Computed values

We ran rev-vdW-DF2 on Ag<sub>3</sub>TaSSe<sub>3</sub> [#160] (ε<sub>biax</sub> = -1.5% in the (0001) plane) and found that its volume is 29 Å³ per atom.

When W<sub>6</sub>MoRh [#65] is calculated with HSE, the volume is 16 Å³ per atom.

We ran LDA on Mg2PdAg [Fm-3m] and found that its volume is 16 Å³ per atom.

When copper germanium telluride [#44] is calculated with LDA, the volume is 26 Å³ per atom.

When MnPtBr<sub>6</sub> [#148] is calculated with PET-OMat-S (machine-learned potential) (remark: not the ground state), the volume is 27 Å³ per atom.

We ran LDA on CdHg2ZnS4 [Cm] (-1.5% uniaxial strain along [100]) and found that its volume is 23 Å³ per atom.

We ran GGA-PBEsol on SnSi<sub>5</sub> [#156] and found that its volume is 22 Å³ per atom.

We ran LDA on chalcopyrite zinc silicon nitride and found that its volume is 10 Å³ per atom.

We ran HSE on Co<sub>3</sub>NiRu<sub>4</sub> [#229] (remark: doubtful) and found that its volume is 13 Å³ per atom.

When PbCd2SeTe2 [P3m1] is calculated with r²SCAN+rVV10, the volume is 28 Å³ per atom.

In experiments on unstrained Ba3V2O8 (R-3m), the volume is 15.88 Å³/atom (diffraction). When palmierite-type barium orthovanadate (ε<sub>biax</sub> = -0.5% in the (0001) plane) is calculated with GGA-PBEsol, the volume is 15 Å³ per atom.

When ordered In<sub>0.8</sub>Ga<sub>0.2</sub>P [#82] (uniaxial strain ε = -1.5% along [100]) is calculated with r²SCAN+D3(BJ)-ATM, the volume is 24 Å³ per atom.

Experiment gives SrNbO3 (Pnma) a volume of 13.07 Å³/atom (diffraction). We ran GGA-PBEsol on SrNbO<sub>3</sub> [#74] and found that its volume is 13 Å³ per atom.

We ran HISS+SOC on Ag<sub>2</sub>ZnCl<sub>4</sub> [#82] and found that its volume is 28 Å³ per atom.

We ran GGA-PBEsol on CaHfSiO<sub>5</sub> [#15] and found that its volume is 13 Å³ per atom.

We ran SCAN on AgZnIn [#216] and found that its volume is 21 Å³ per atom.

We ran LDA on CaSnS<sub>2</sub> [#123] (ε<sub>biax</sub> = -3% in the (001) plane) and found that its volume is 21 Å³ per atom.

We ran r²SCAN on Mo5Ru3 [Cmmm] and found that its volume is 15 Å³ per atom.

When MgRuAl [#47] is calculated with r²SCAN, the volume is 18 Å³ per atom.

When SrCd<sub>3</sub>Ga [#107] is calculated with r²SCAN, the volume is 25 Å³ per atom.

We ran GGA-PBEsol on InGa2Sb3 [C2/m] and found that its volume is 31 Å³ per atom.

We ran r²SCAN on stannite BeCu<sub>2</sub>SnS<sub>4</sub> and found that its volume is 18 Å³ per atom.

We ran PET-OMat-S (machine-learned potential) on LaRuIrGa2 [I-4m2] and found that its volume is 19 Å³ per atom.

We ran GGA-PBEsol on ReIr5 [Cmmm] (-1.5% biaxial strain in the (001) plane) and found that its volume is 14 Å³ per atom.

When InAsS [#11] is calculated with r²SCAN+SOC, the volume is 22 Å³ per atom.

We ran vdW-DF2 on BaSi4O9 [C2] and found that its volume is 12 Å³ per atom.

We ran r²SCAN-L on ScInGaAl<sub>3</sub>P<sub>6</sub> [#143] and found that its volume is 22 Å³ per atom.

When ZrTiAg2Si4 [P4mm] is calculated with r²SCAN, the volume is 16 Å³ per atom.

We ran GGA-PBEsol on Hf2Pd3Ag [P4mm] and found that its volume is 17 Å³ per atom.

We ran BEEF-vdW on TiAg<sub>2</sub>In [#10] and found that its volume is 19 Å³ per atom.

When TiAuIn [#194] is calculated with HSE, the volume is 18 Å³ per atom.

We ran GGA-PBEsol on Mg2HfTiO6 [R3] and found that its volume is 11 Å³ per atom.